Simulation summary

- FeCo2Ga in Fm-3m: vdW-DF2 (remark: doubtful: it includes the strain energy of another functional's geometry) formation energy -0.01 eV/atom [experimental value: formation enthalpy -103 kJ/mol (give or take 0.027, at 298 K, by direct synthesis calorimetry)]
- trigonal ScLaGeN2O2 in P3m1: HSE06 formation energy -1.71 eV/atom
- triclinic Ba2Se3 in P-1: LDA formation energy -1.66 eV/atom
- orthorhombic Al6Ir3Co3Ta4 in Fmm2, Fmm2-type order, 50% pairs of dissimilar atoms: r2SCAN formation energy -0.39 eV/atom
- orthorhombic Rh2Cu2WTi in Imm2: PBEsol formation energy -0.02 eV/atom
- CsNaPdSe2 in Imm2: r2SCAN formation energy -0.92 eV/atom
- orthorhombic Al6CuNi2Pt3 in Cmmm: AM05 (remark: doubtful: it includes the strain energy of another functional's geometry) formation energy -0.71 eV/atom
- tetragonal Ga4SbSe3 in I4/mmm: MACE-MPA-0 (machine-learned potential) formation energy -0.31 eV/atom
- orthorhombic TiZr2HfS8 in C222: MS1 formation energy -1.45 eV/atom
- SrMg2Ag in Cmcm: r2SCAN formation energy -0.21 eV/atom
- Nb5Ru in Cmmm: PBEsol formation energy -0.16 eV/atom
- Sc5Pt4Hg in P4/mmm: MACE-MPA-0 (machine-learned potential) formation energy -1.07 eV/atom